Simulation summary

[DFT (PBEsol)] Ti2NbWN2 in P4mm: elastic stiffness c33 = 297.6 GPa, elastic stiffness c44 = 89.99 GPa, free-carrier plasma energy averaged over all directions = 4.723 eV, Drude plasma frequency for light polarized in the basal plane = 5.602 eV, c-axis Drude plasma frequency = 2.038 eV, directionally averaged resistivity–mean free path product = 8.713 10⁻¹⁶ Ω m²
[DFT-LDA] HfRu2In in Fm-3m, #225: formation energy per atom = -0.41 eV/atom
[r2SCAN meta-GGA] MgHfZn4 in P6/mmm, #191: formation energy per atom = -0.23 eV/atom
[mBEEF] Ir2NiSi6 in P-3m1, #164: formation energy per atom = -0.41 eV/atom
[r2SCAN meta-GGA] Cu2Ga2SeSTe2 in C2: frequency of the lowest Γ-point optical mode (negative values denote imaginary frequencies) = 60.79 cm^-1
[DFT (PBEsol)] Fe4AlGa3Ge4 in I4mm, #107: formation energy per atom = -0.23 eV/atom
[PET-OMAD-S (machine-learned potential)] CsRbTe in P4_2/mmc, #131: formation energy per atom = -1.00 eV/atom
[r2SCAN meta-GGA] Be3CdZn3Se7 in R3m, #160: hole effective mass mh* harmonically averaged over directions = 0.577 m_e
[r2SCAN meta-GGA] TiTaInC in P63mc: formation energy per atom = -0.70 eV/atom
[DFT-LDA] BiSbS2O2 in Cmcm, #63 (remark: doubtful: the cell and its end members may not have kept one structure): excess enthalpy over a mechanical mixture of I4/mmm BiSO and I4/mmm SbSO = -8.581 meV per atom
[SCAN+rVV10] CaCo2SiGe in Fmm2, #42: average DOS within approximately ±0.4 eV of the Fermi level = 0.418 states/eV per atom
[DFT (PBEsol)] Ag7Cu in Fmmm, #69: bulk modulus B0 = 123 GPa
[DFT (PBEsol)] MgCdPbZnSe4 in I-4, +2% uniaxial strain along [110], other dimensions held: frequency of the lowest Γ-point optical mode (negative values denote imaginary frequencies) = 41.79 cm^-1, direction-averaged optical dielectric constant = 7.178, isotropically averaged refractive index n(λ → ∞) = 2.679
[LDA (VWN)] TaW2CN2 in Amm2, #38: average DOS within approximately ±0.2 eV of the Fermi level = 0.336 states/eV per atom
[r2SCAN meta-GGA] alpha-VIr in Cmmm, #65 (remark: without LO-TO splitting): maximum zone-center phonon frequency (no LO-TO splitting) = 348 cm^-1
[MACE-MPA-0 (machine-learned potential)] Hf2V3Mn in R-3m, #166: formation energy per atom = -0.14 eV/atom
[CHGNet 0.3.0 (machine-learned potential)] NbVF6 in I4/mmm, #139, +0.5% axial strain in the [110] direction: maximum phonon frequency at Γ (simulation cell) = 452.2 cm^-1, total energy per atom referenced to zero strain = 0.196 meV per atom, longitudinal stress in uniaxial tension (+) or compression (−) = 0.732 GPa
[PET-OMAD-S (machine-learned potential)] Tl4As3Bi in P-43m: volume = 32.7 Å^3/atom
[DFT (PBEsol)] HfAuGa in F-43m, #216, +2% biaxial strain parallel to (001): calculated bandgap = 0.37 eV
[DFT (PBEsol)] La2NiAg in P4/mmm, #123: elastic stiffness c13 = 54.12 GPa, elastic stiffness c33 = 72.57 GPa, elastic stiffness c44 = 12.25 GPa, free-carrier plasma energy averaged over all directions = 4.847 eV, Drude plasma frequency for light polarized in the basal plane = 4.941 eV, c-axis Drude plasma frequency = 4.652 eV
[LAK] CdSn2As2 in R-3m, #166, +1.5% shear deformation between [11-20] and [1-100]: calculated bandgap = 0.00 eV
[Hartree-Fock] CdZnAlIn3O8 in R3m, #160 (remark: doubtful: the cell is unstable against strain in DFT): G_Hill = 33.19 GPa, VRH-averaged elastic modulus E = 93.53 GPa, elastic stiffness c11 = 277.9 GPa, elastic stiffness c12 = 142.0 GPa, elastic stiffness c13 = 114.1 GPa, elastic stiffness c33 = 252.2 GPa
[HSE06 hybrid DFT] In2Al2PSb2As in C2, #5, in the Ga2Al2PSb2As lattice: frequency of the lowest Γ-point optical mode (negative values denote imaginary frequencies) = 49.70 cm^-1
[HSE06 hybrid DFT] Au2CdSnS3Te in Cm (remark: doubtful): calculated bandgap = 0.46 eV
[DFT (PBEsol)] CsKLi4AsP in Pmm2: bulk modulus B0 = 22 GPa
[DFT (PBEsol)] Sn4CdPbS2Te4 in Cm, #8: G_Hill = 21.92 GPa, VRH-averaged elastic modulus E = 57.17 GPa, Voigt-Reuss-Hill Poisson ratio ν_VRH = 0.304, longitudinal sound speed in the polycrystalline material = 3.402 km s⁻¹, vt (polycrystal) = 1.805 km s⁻¹
[HSE06 hybrid DFT] CaMnF6 in R-3, #148, -4.5% strain along the [0001] axis, no transverse cell relaxation: magnetic moment = 0.38 μB/atom
[SevenNet-0 (machine-learned potential)] K2BiO3F in I4mm, #107: bulk modulus B0 = 45 GPa
[DFT-LDA] cubic titanium disulphide in Fd-3m, #227, -0.75% biaxial strain parallel to (110): volume = 17.7 Å^3/atom; vs lab value: unstrained TiS2 (C2/m): volume = 39.12 Å³/atom (diffraction)
[r2SCAN meta-GGA] MgAg2GeO4 in I-4, #82 (remark: doubtful): hole effective mass mh* harmonically averaged over directions = 2.672 m_e
[DFT (PBEsol)] trimanganese silicide in Pm-3m, #221, in the Mn3Ge lattice (remark: without LO-TO splitting): maximum zone-center phonon frequency (no LO-TO splitting) = 342 cm^-1
[r2SCAN meta-GGA] MgSnCl6 in R-3: density = 3.103 g/cm3, mean NN distance = 2.468 Å, lattice constant a = 6.228 Å, lattice parameter c = 17.00 Å, mean distance between the magnesium site and the 6 closest atoms = 2.527 Å